{"formula": "SrPbF₆ (strontium hexafluoroplumbate(IV))", "sg": "Fm-3m, no. 225", "observed": "SrPbF6 (P42/mmc): volume = 15.20 Å³/atom (diffraction)", "xc": "GGA-PBEsol", "volume per atom [Å3/atom]": 22}